According to PET-MAD-S 1.6+D3(BJ) (machine-learned potential), Cd3Be3SSe5 (P3m1) (-4.5% biaxial strain in the (0001) plane) has a strain energy per atom of 31.75 meV atom⁻¹ and a mean biaxial stress (tension positive) of -5.578 GPa. According to DFT (PBEsol), GaAl2PAs2 (P3m1) (at 1 GPa) has a frequency of the lowest Γ-point optical mode (negative values denote imaginary frequencies) of 59.74 cm^-1 and a mean clamped-ion dielectric constant of 10.18. At the DFT (LDA) level, Co3Ni3PdZn (P4mm) shows a net magnetization of 0.85 μ_B/atom. According to MACE-MPA-0+D3(BJ) (machine-learned potential), InGaS2 (P-6m2) (+1.5% biaxial strain in the (0001) plane) has a strain energy per atom of 3.603 meV atom⁻¹ and a mean biaxial stress (tension positive) of 1.524 GPa. According to DFT (PBE), HfZrO4 (Pmmn) (+2.4% biaxial strain in the (001) plane) has a maximum distance from Hf to its first-shell neighbors of 2.091 Å and an out-of-plane strain normal to (001) of -0.846 %. Experimentally, InPO4 (orthorhombic, Cmcm) has a band gap of 4.5 eV. At the HSE06@PBE level, InPO4 (P3_121) shows a calculated E_gap of 4.99 eV. According to SevenNet-0 (machine-learned potential), LiNbO2S (Cc) (+1.5% biaxial strain in the (001) plane) has a volume per atom of 14.2 Å3/atom. In experiments on unstrained AlN (P63mc), the shear modulus is 131 GPa, the Young's modulus is 310 GPa (ceramic, 99.8% purity), the C13 is 99 GPa and the C33 is 388.5 GPa (single crystal, 300 K). In experiments on unstrained AlN (wurtzite, P63mc), the C11 is 411 GPa (single crystal, Brillouin scattering) and the C12 is 145 GPa. At the PET-OMAD-S (machine-learned potential) level, AlN (on the lattice of GaN) shows a G_Hill of 112.6 GPa, a Hill-averaged Young's modulus of 266.6 GPa, an elastic constant C11 of 311.2 GPa, an elastic constant C12 of 78.91 GPa, an elastic constant C13 of 48.04 GPa and an elastic constant C33 of 294.0 GPa. At the DFT (PBE) level, TiNb3Co8 (P-4m2) (-1% biaxial strain in the (001) plane) (remark: doubtful) shows a net magnetization of 0.24 μ_B/atom. At the GLLB-SC level, NaBiTe2 (I4_1/amd) shows a calculated E_gap of 1.12 eV. According to DFT (PBEsol), CuBiF4 (Cmmm) (at 12 GPa) (remark: doubtful) has an a-axis lattice constant of 6.215 Å. At the PET-MAD-S 1.6 (machine-learned potential) level, Sc2AgCu (P4mm) shows an E_f of -0.17 eV/atom. At the DFT (r2SCAN) level, Zr2TiSiO8 (Cmm2) (remark: doubtful) shows a CBM effective mass of 1.93 mₑ. As measured, InSb (F-43m) has a highest zone-centre phonon of 184.8 cm⁻¹. At the PET-OMat-S (machine-learned potential) level, InSb (P4/mmm) (remark: without LO-TO splitting) shows a maximum zone-center phonon frequency (no LO-TO splitting) of 108 cm^-1. According to DFT (PBE), SnReSe4 (P2/m) (at 1.5 GPa) has a D(E) averaged from about 0.2 eV below to about 0.2 eV above EF of 0.633 states/eV per atom and a maximum local spin moment of 0.000 μB. According to DFT (LDA), β-LiAl (Fd-3m) has a D(E) averaged from about 0.2 eV below to about 0.2 eV above EF of 0.199 states/eV per atom and an avg. Fermi velocity vF of 5.356 10⁵ m/s. According to r2SCAN+rVV10, MnMg (Pm-3m) (remark: not the ground state) has a net magnetization of 1.96 μ_B/atom. According to MACE-MPA-0+D3(BJ) (machine-learned potential), Sn3ZrSe8 (P-3m1) has a volume per atom of 25.5 Å3/atom. According to DFT (PBEsol), AgCuAl (I4mm) has a volume per atom of 14.1 Å3/atom. At the HSE06@PBE level, Ga2AlP2As (P3m1) (-3.6% biaxial strain in the (0001) plane) shows a calculated E_gap of 1.53 eV. At the SevenNet-l3i5+D3(BJ) (machine-learned potential) level, ZnTlScO4 (R3m) shows a frequency of the lowest Γ-point optical mode (negative values denote imaginary frequencies) of 65.44 cm^-1. At the PBE+D2 level, MgTi2O4 (Fd-3m) (-2.4% biaxial strain in the (001) plane) shows a volume per atom of 10.6 Å3/atom. According to DFT (PBEsol), Ni6InAs (P4/mmm) has an E_f of -0.17 eV/atom. At the DFT (r2SCAN) level, Mg3Zn5O8 (Pm) (Pm order with 46% unlike pairs) (remark: doubtful: it includes the strain energy of another functional's geometry) shows an E_f of -2.13 eV/atom.